Computed values

With hybrid DFT (HSE06), we obtain for Ca2GaSi (calcium gallium silicide) (No. 38) a computed bandgap of 0.00 eV.
Calculations on InGaAsP (P-4m2) (+1.5% uniaxial strain along [001], other dimensions held) with hybrid DFT (HSE06) yield a computed Eg^dir of 1.044 eV, a strain-induced change in total energy of 1.854 meV atom⁻¹ and a σ (uniaxial, tension positive) of 1.623 GPa.
Calculations on Cu3Au-type TiPt3 (uniaxial [111] strain of +2%) with DFT (r2SCAN) (remark: without LO-TO splitting) yield an ω_max(Γ) of 177 cm^-1.
With DFT (PBEsol), we obtain for intermetallic WCo3In2 (No. 123) an average volume per atom of 13.9 A^3/atom.
With DFT (PBEsol), we obtain for delafossite silver aluminum oxide (No. 166) (remark: without LO-TO splitting) an ω_max(Γ) of 695 cm^-1. As measured, it has a highest zone-centre phonon of 711 cm⁻¹ (3-layer polytype, powder, Raman).
With DFT (PBEsol), we obtain for intermetallic Mg6GaSn (No. 123) (remark: without LO-TO splitting) an ω_max(Γ) of 262 cm^-1.
With hybrid DFT (HSE06), we obtain for GePb2Te3 (No. 164) an elastic tensor component C33 of 73.12 GPa, an elastic tensor component C44 of 47.76 GPa, a Poisson's ratio from the Hill-averaged bulk and shear moduli of 0.217, a vL (polycrystal) of 3.388 km s⁻¹, a polycrystalline shear wave velocity of 2.036 km s⁻¹ and a Debye temperature from elastic constants of 211.7 K.
With RS-DDH, we obtain for BeZn3S3Se (No. 160) a computed bandgap of 3.22 eV.
Calculations on TiClI3 (No. 186) (P = 1.5 GPa) with rVV10 (remark: without LO-TO splitting) yield an ω_max(Γ) of 439 cm^-1.
Calculations on intermetallic Li2Ga (No. 63) with hybrid DFT (HSE06) yield a computed bandgap of 0.00 eV.
Calculations on intermetallic InAu2Bi (No. 6) (P = 8 GPa) with DFT (PBEsol) yield a lowest zone-center optical phonon frequency (negative if imaginary) of 32.93 cm^-1.
With hybrid DFT (HSE06), we obtain for LiO8 (lithium oxide) (No. 5) ((001) in-plane biaxial strain of -1.6%) (remark: doubtful: the k-mesh, or the interpolation on it, may be too coarse) an electronic DOS in a window of about ±0.2 eV centered on the Fermi energy of 0.189 states/eV per atom.